DFT results

Ge₃SiO₈ (space group No. 65), (001)-plane biaxial strain: +1.5%, cell clamped out of plane / GGA-PBE / hole mass (harmonic mean over directions): 1.400 m_e / energy relative to the unstrained cell: 5.199 meV/atom / mean in-plane stress, positive in tension: 6.051 GPa
SiGe (space group No. 53), (001) in-plane biaxial strain of -2% / r²SCAN (remark: without LO-TO splitting) / top optical phonon: 513 cm⁻¹ [measured: Si0.5Ge0.5 (diamond-type random alloy, Fd-3m): highest zone-centre phonon = 490 cm⁻¹ (film, 300 K, Raman scattering)]
Ca2NH (space group P-3m1), on the lattice of Ca2NF / PBE+D3 / calculated band gap: 1.71 eV
MgZn₃Te₄ (space group No. 38), (001) in-plane biaxial strain of +1.5% / GGA-PBEsol / volume: 29.6 Å³ per atom
Hf₃Nb₂ (space group No. 156) / r²SCAN (remark: doubtful: it includes the strain energy of another functional's geometry) / energy of formation: 0.21 eV per atom
cadmium bromide, two-dimensional crystal / revPBE+D3(BJ) / calculated smallest direct gap: 3.416 eV
HfWSiPd (space group Pmmm) / r²SCAN / energy of formation: -0.28 eV per atom
PdNi3Ge4 (space group Pm), -2.4% uniaxial strain along [100] / revPBE / calculated band gap: 0.00 eV